When barium chromate(VI) (space group I4$_{1}$/a) (5 GPa) is calculated with DFT (LDA), the harmonic average of the effective mass of holes over crystal directions is 2.170 m0. We ran DFT (r2SCAN) on Pb$_{2}$Zn$_{2}$Se$_{3}$Te (space group C2) (remark: doubtful) and found that its harmonic average of the effective mass of holes over crystal directions is 0.596 m0. We ran TASK on SBr$_{3}$ (space group Cm) (remark: doubtful) and found that its harmonic average of the effective mass of holes over crystal directions is 4.189 m0. When Ca$_{4}$PbBi$_{2}$O$_{2}$ (space group Pmm2) is calculated with LAK, the harmonic average of the effective mass of holes over crystal directions is 0.176 m0. When TlCaSbBr6 (space group P312) is calculated with vdW-DF3-opt2, the harmonic average of the effective mass of holes over crystal directions is 1.398 m0. When tungsten(IV) selenide (space group P$\bar{6}$m2) (0.5 GPa) is calculated with r2SCAN+rVV10, the harmonic average of the effective mass of holes over crystal directions is 0.893 m0. Experimentally, WSe2 (1H monolayer, P63/mmc) has a hole mass of 0.42 m_e (monolayer, doped, scanning SET compressibility). We ran DFT (r2SCAN) on SrCa$_{2}$Ga$_{4}$O$_{9}$ (space group R32) (remark: doubtful) and found that its harmonic average of the effective mass of holes over crystal directions is 1.605 m0. When β-krypton(II) fluoride is calculated with r2SCAN+D3(BJ), the harmonic average of the effective mass of holes over crystal directions is 2.161 m0. We ran DFT-PBEsol on Ga2Se3 (space group P61) (on the lattice of Ga2S3) and found that its harmonic average of the effective mass of holes over crystal directions is 0.293 m0. We ran HISS on NaIBr (space group Cm) (remark: doubtful) and found that its harmonic average of the effective mass of holes over crystal directions is 0.267 m0. We ran DFT-PBEsol on BaSrCa$_{2}$Bi$_{2}$O (space group I4mm) and found that its harmonic average of the effective mass of holes over crystal directions is 0.161 m0. We ran r2SCAN+rVV10 on Pb$_{3}$CdS$_{2}$Se$_{2}$ (space group R3m) (biaxial ε$_{∥}$ = -0.75%, (11$\bar{2}$0) plane) and found that its harmonic average of the effective mass of holes over crystal directions is 0.306 m0. When Si3Ge4 (space group C2/m) (at 2 GPa) is calculated with SCAN, the harmonic average of the effective mass of holes over crystal directions is 0.155 m0. We ran DFT (r2SCAN) on InAl2As3 (space group Imm2) (+2% uniaxial strain along [001]) and found that its harmonic average of the effective mass of holes over crystal directions is 0.220 m0, its E$_{strain}$ is 2.152 meV/atom and its uniaxial tensile stress (negative in compression) is 1.471 GPa. When HgCd$_{3}$Se$_{2}$Te$_{2}$ (space group R3m) is calculated with AK13, the harmonic average of the effective mass of holes over crystal directions is 0.285 m0. When RbTl2TaSe4 (space group I-42m) is calculated with GAM, the harmonic average of the effective mass of holes over crystal directions is 1.214 m0, the elastic modulus C$_{11}$ is 38.41 GPa, the elastic modulus C$_{12}$ is 6.22 GPa, the elastic modulus C$_{13}$ is 7.06 GPa and the elastic modulus C$_{33}$ is 25.20 GPa. We ran DFT-PBEsol on germanium(IV) oxide (space group I4/m) (remark: doubtful) and found that its harmonic average of the effective mass of holes over crystal directions is 4.901 m0. We ran LAK on vacancy-ordered double perovskite Rb$_{2}$SeBr$_{6}$ (uniaxial strain ∥ [111]: +2.4%, transverse dimensions constant) and found that its harmonic average of the effective mass of holes over crystal directions is 1.954 m0. We ran PBEsol+U+SOC on Nd$_{2}$ScNO$_{3}$ (space group I4mm) (remark: doubtful) and found that its harmonic average of the effective mass of holes over crystal directions is 0.591 m0. We ran vdW-DF-cx on SrO2 (space group C2/c) (+0.75% shear strain between [010] and [001]) (remark: doubtful: the differences between the cells may be largely numerical noise or rounding) and found that its harmonic average of the effective mass of holes over crystal directions is 1.742 m0. We ran DFT (r2SCAN) on Cs$_{5}$AuO$_{2}$Te (space group P4/mmm) (uniaxial strain ∥ [001]: +1.5%, transverse dimensions constant) (remark: doubtful) and found that its harmonic average of the effective mass of holes over crystal directions is 1.947 m0. We ran DFT (LDA) on C$_{28}$H$_{12}$F$_{4}$N$_{4}$O$_{2}$S$_{2}$ (space group P$\bar{1}$) (4 GPa) (remark: doubtful: the gap is so narrow that the bands may be inverted) and found that its harmonic average of the effective mass of holes over crystal directions is 0.928 m0. When InAl$_{5}$P$_{2}$As$_{4}$ (space group P3m1) (1.5 GPa) is calculated with DFT (r2SCAN), the harmonic average of the effective mass of holes over crystal directions is 0.316 m0. When Rb$_{2}$BaSiSe$_{4}$ (space group I$\bar{4}$2m) is calculated with rSCAN (remark: doubtful), the harmonic average of the effective mass of holes over crystal directions is 1.521 m0. When Mg$_{2}$In$_{2}$S$_{3}$Te$_{2}$ (space group P$\bar{3}$m1) is calculated with BEEF-vdW, the harmonic average of the effective mass of holes over crystal directions is 0.292 m0, the modulus of rigidity (Hill average) is 9.61 GPa, the E$_{VRH}$ is 24.92 GPa, the elastic modulus C$_{11}$ is 58.86 GPa and the elastic modulus C$_{12}$ is 27.22 GPa. We ran DFT (r2SCAN) on Sr$_{2}$CoGa$_{2}$O$_{6}$ (space group C2/m) (remark: doubtful) and found that its harmonic average of the effective mass of holes over crystal directions is 6.529 m0. We ran PBEsol+D3(BJ) on CdMgSeTe (space group R3m) and found that its harmonic average of the effective mass of holes over crystal directions is 0.254 m0. We ran EV93 on Cd2Hg3ZnS6 (space group Cm) and found that its harmonic average of the effective mass of holes over crystal directions is 0.347 m0. When C$_{4}$H$_{4}$TlI$_{3}$N$_{2}$ (space group P$\bar{1}$) (4 GPa) is calculated with HSEsol (remark: doubtful), the harmonic average of the effective mass of holes over crystal directions is 2.191 m0. When CaInAlSe4 (space group I-4) (-1% biaxial strain in the (100) plane) is calculated with DFT-PBEsol (remark: doubtful), the harmonic average of the effective mass of holes over crystal directions is 0.577 m0. We ran DFT-PBEsol on AgBi2S3Cl (space group P21/m) (+1% biaxial strain in the (001) plane) (remark: doubtful) and found that its harmonic average of the effective mass of holes over crystal directions is 0.471 m0. We ran r2SCAN+D3(BJ) on Ge$_{3}$Cl$_{8}$ (space group F$\bar{4}$3c) (6 GPa) (remark: doubtful) and found that its harmonic average of the effective mass of holes over crystal directions is 4.664 m0.